Computed values

Calculations on Ti replacing Hf (TiHf) (site 2 of 3) in Hf3Ta2NbC6 [P3m1] (1 out of 9) with OFR2 (remark: doubtful: it includes the strain energy of another functional's geometry) yield a substitution energy of 0.37 eV.
With r2SCAN, we obtain for MnFePd3Ni3 [P4mm] a density of states within about 0.4 eV of the Fermi level of 0.584 states/eV per atom, a spin polarisation near the Fermi level of -45.57 % and a largest spin moment on one atom of 3.860 μB.
Calculations on Y2Pd6Sb3 [P-62m] with r²SCAN-L yield a calculated band gap of 0.00 eV.
Calculations on the (001) surface of calcium peroxide (CaO2) [Immm] (film 6.8 angstroms in thickness) with PBEsol yield an electron affinity of 2.13 eV.
With HSE06, we obtain for LiBaBiICl5 [P1] (remark: doubtful: it includes the strain energy of another functional's geometry) an energy of mixing from LiBaBiCl6 and LiBaBiI6 in the P312 structure of 0.279 meV/atom.
Calculations on Au7Ag5 [C2/m] with EAM (force field) yield a volume of 16.8 Å³/atom.
With HSE06, we obtain for Zn2CdHgTeSe3 [Cm] a density of 6.108 g/cm³, a mean distance to the nearest neighbour of 2.554 Å, a lattice constant a of 8.469 Å, a lattice constant b of 8.530 Å, a lattice constant c of 7.410 Å and a β of the conventional cell of 124.8 °.
Calculations on the (010) surface of Ti3C2N [Immm] (film 8.5 angstroms in thickness) with SevenNet-0 (machine-learned potential) yield a surface energy of 1.75 J/m2.
Calculations on the (11-20) surface of molybdenum dinitride (MoN2) [P-6m2] (film 5.8 angstroms in thickness) with r2SCAN yield a surface energy of 3.25 J/m2.
With r²SCAN+D3(BJ)-ATM, we obtain for a neutral Ga vacancy in V6PtGa [Pm-3] (32-atom cell) a density of states within about 0.4 eV of the Fermi level of 1.146 states/eV per atom.
With optB88-vdW, we obtain for SbSe11Cl6 [Cm] (far configuration) (remark: doubtful: it includes the strain energy of another functional's geometry) an interaction energy of the pair (negative for attraction) of -0.405 eV.
Calculations on Se replacing N (SeN) in B1 zirconium nitride (1 out of 27) with SevenNet-l3i5 (machine-learned potential) yield a substitution energy of 3.28 eV.
Calculations on Nb replacing Ta (NbTa) in Hf2TaMoSi2 [Pmc2_1] (1 out of 4) with HSE06 yield a substitution energy of -0.05 eV.
Calculations on a 2D slab of MnNiS4 [C2/m] (2-layer) with LDA yield a cleavage energy of 0.49 J/m2.
Experiment gives bulk LuVO4 (I41/amd) a band gap of 3.87 eV (luminescence excitation spectra). With HSE06, we obtain for the (100) surface of zircon-type LuVO4 [I41/amd] (10.5 Å film) a calculated smallest direct gap of 4.575 eV.
With PBEsol, we obtain for Pb replacing Si (PbSi) in Co2FeSi [Fm-3m] (1 out of 8) a density of states within about 0.4 eV of the Fermi level of 1.047 states/eV per atom, a spin polarisation near the Fermi level of -62.91 %, a net spin moment of the cell of 41.82 μB and a largest spin moment on one atom of 2.757 μB.
With HSE12, we obtain for ordered Ru2PdNiSi2.5Ge1.5 [Cm] a volume of 13.7 Å³/atom.
With PET-OMat-S (machine-learned potential), we obtain for Au3In3S3TeSe2 [Cm] an energy of formation of -0.24 eV/atom.
Calculations on Cs2SnBrI3 [Immm] with r2SCAN yield a calculated smallest direct gap of 1.178 eV.
With PBEsol, we obtain for the (100) surface of Nb8Mn [I4/mmm] (film 9.7 angstroms in thickness) a density of states within about 0.2 eV of the Fermi level of 1.109 states/eV per atom.
With PBEsol, we obtain for Sc6SiS5 [C2/m] an energy of formation of -1.83 eV/atom.
With LDA, we obtain for ZrMo4 [I4/m] a density of states within about 0.2 eV of the Fermi level of 0.584 states/eV per atom.
Calculations on the (0001) surface of magnesium boron nitride (Mg3BN3) [P6_3/m] (film 11.2 angstroms in thickness) with sX-LDA yield an ionization energy of 5.53 eV.
With BEEF-vdW, we obtain for the (001) surface of CaGa2Al [Pnma] (film 11.2 angstroms in thickness) a density of states within about 0.2 eV of the Fermi level of 0.332 states/eV per atom.
With BEEF-vdW, we obtain for Bi substituting for Si in orthorhombic SiS2 [Ibam] (1 in 16) a net spin moment of the cell of 1.002 μB and a largest spin moment on one atom of 0.250 μB.
Calculations on a neutral In-site vacancy (VIn) (next to 2 Ge and 4 S) in In4GeS3 [I4/mmm] (32-site supercell) with PBEsol yield a density of states within about 0.4 eV of the Fermi level of 0.235 states/eV per atom.
With HSE12s, we obtain for the (010) surface of Mg6S5Se [C2/m] (film 5.5 angstroms in thickness) an electron affinity of 3.65 eV.
Calculations on the (010) surface of RhCo4Pt3 [C2/m] (5.3 Å film) with WC yield a work function of 4.78 eV.
Calculations on a neutral Al-site vacancy (VAl) (next to 6 Al, 2 Nb and 4 Ti) in Ti3Nb3Al10 [Cmmm] (32-atom supercell, elemental reference states) with MACE-MPA-0 (machine-learned potential) yield a defect formation energy of 2.21 eV.
With B3LYP, we obtain for Sn4Se3SC4N4F4 [Pm] (remark: doubtful: it includes the strain energy of another functional's geometry) an energy of mixing from SnSCNF and SnSeCNF in the Pnma structure of 0.005 meV/atom.
With SCAN, we obtain for Co3IrSb4P4 [P1] a calculated band gap of 0.37 eV.
With PBEsol, we obtain for O replacing S (OS) in Ag2HgGeS4 [I-42m] (1 out of 16) a substitution energy of -0.67 eV.